Calculated properties

Task: estimate the PET-MAD-S 1.6+D3(BJ) (machine-learned potential) result for beta-lead dioxide in P4₂/mnm, no. 136 (+0.5% biaxial strain parallel to (110)).
Answer: atomic volume 14.2 Å³/atom
Experiment gives unstrained PbO2 (P42/mnm) a volume of 13.87 Å³/atom (diffraction).

Q: What does TASK give for ordered Cd₀.₂₅Zn₀.₇₅S₀.₇₅Se₀.₂₅ in R3m, no. 160?
A: The directionally averaged hole effective mass (harmonic mean) is 0.506 m_e.

Q: What does HSE06 give for LaAgSi in I41md (-1.2% biaxial strain in the (001) plane)?
A: The calculated VBM–CBM gap is 0.00 eV.

Task: estimate the PBEsol result for CoHf₂ in I4/mcm, no. 140.
Answer: DOS within ~0.4 eV of E_F 1.028 states/eV per atom and highest Γ-point phonon frequency of the simulation cell 239.3 cm⁻¹

Q: What does PET-OMat-S (machine-learned potential) give for LaIrCu in P-6m2?
A: The ΔH_f is -0.40 eV per atom.

Task: estimate the vdW-DF3-opt1 result for ordered Cs₀.₅Rb₀.₅SrAs in P4mm, no. 99.
Answer: calculated minimum direct band gap 1.060 eV

Task: estimate the PBEsol result for L10 PdPt (fixed MnPd cell).
Answer: avg. NN distance r_NN 2.647 angstrom and ⟨d⟩ from the Pt site to its 14 NNs 2.822 angstrom

Q: What does r2SCAN give for Mg₄Se₂SnTe₃ in R3m, no. 160 (+1% biaxial strain parallel to (0001))?
A: The calculated VBM–CBM gap is 0.32 eV.

Task: estimate the HSE06+BSE result for ClCsF₆ in R-3, no. 148 (-1.6% biaxial strain parallel to (0001)).
Answer: E_b^exc of the direct-exciton ground state 2.853 eV and lowest bright exciton energy 2.589 eV

Task: estimate the DD-RSH-CAM result for Cu₆S₄Se₄SnW in Imm2, no. 44 (+1.6% biaxial strain parallel to (010)).
Answer: calculated minimum direct band gap 1.799 eV

Task: estimate the SG4 result for Au₃InSb₂ in I4/mmm, no. 139.
Answer: calculated VBM–CBM gap 0.00 eV

Task: estimate the PET-OMat-S+D3(BJ) (machine-learned potential) result for ordered In₀.₄Ga₀.₆P₀.₈As₀.₂ in Imm2, no. 44.
Answer: transverse elastic wave velocity in the polycrystal 2.859 km/s and Debye temperature from elastic constants 334.5 K